DFT results

GGA-PBEsol gives La2 Na1 Rb1 Te4 (No. 10) a bulk modulus B of 27 GPa.
r2SCAN meta-GGA predicts that NaCl-type TlBr has an a of 6.686 Å, a density of 6.319 g/cm^3, an average nearest-neighbor distance of 3.343 Å and a mean bond length at the Tl site for 6-fold coordination of 3.343 Å. As measured, TlBr (B2, Pm-3m) has a density of 7.557 g/cm³. As measured, TlBr (Fm-3m) has a = 6.56 Å (film).
HSE06 hybrid DFT predicts that Cd1 Ga4 P4 S1 (No. 160) has a theoretical direct gap E$_{g}$,dir of 2.388 eV.
MN12-SX gives Al2 As4 Ca3 (No. 15) a theoretical E$_{gap}$ of 1.92 eV.
GGA-PBEsol predicts that Al2 Ga2 In1 N5 (No. 8) has a static ε$_{r}$ of 10.3.
rVV10 gives antimonselite (Sb$_{2}$Se$_{3}$) (uniaxial [001] strain of -1%) a lowest Γ-point phonon frequency excluding acoustic modes (imaginary reported as negative) of 11.21 1/cm.
SevenNet-l3i5 (machine-learned potential) predicts that SbGa3N3As (P3m1) (remark: doubtful: it relaxed to a cell whose proportions differ from the given one's by over 8%) has a heat of formation of 0.01 eV atom⁻¹.
DFT-LDA gives Co3 Ga4 Ge4 Ni1 (No. 121) (remark: not the ground state; doubtful: it includes the strain energy of another functional's geometry) a heat of formation of -0.24 eV atom⁻¹.
MN15-L gives Al4ZrSiO10 (Amm2) (remark: doubtful) a conduction-band effective mass of 0.62 m_e.
MACE-MPA-0 (machine-learned potential) gives Ag1 Au1 In1 (No. 166) an elastic stiffness constant C$_{11}$ of 82.37 GPa, an elastic stiffness constant C$_{12}$ of 58.35 GPa, an elastic stiffness constant C$_{13}$ of 44.71 GPa, an elastic stiffness constant C$_{33}$ of 49.49 GPa and an elastic stiffness constant C$_{44}$ of -5.76 GPa.
HSE06 hybrid DFT predicts that Mg3 O5 Zn2 (No. 71) (under 6 GPa) has a theoretical E$_{gap}$ of 4.72 eV.
r²SCAN+rVV10 predicts that 2H-MoTe$_{2}$ (No. 194) (under 2 GPa) has a lowest Γ-point phonon frequency excluding acoustic modes (imaginary reported as negative) of 30.11 1/cm, a directionally averaged lattice thermal conductivity κ$_{L}$ at 300 K of 19.05 W/m-K, a 300 K lattice thermal conductivity (LTC) transverse to the c axis of 26.07 W/m-K, a c-axis lattice thermal conductivity at 300 K of 5.021 W/m-K and an isotopically pure lattice thermal conductivity κ$_{pure}$ at 300 K, averaged over x, y and z of 20.55 W/m-K. Measurements on MoTe2 (P63/mmc) at ambient pressure find a thermal conductivity of 2.5 W/(m K) (single crystal, along c, 300 K, TDTR) and a thermal conductivity of 19 W/(m K) (single crystal, in the basal plane, 300 K, beam-offset TDTR).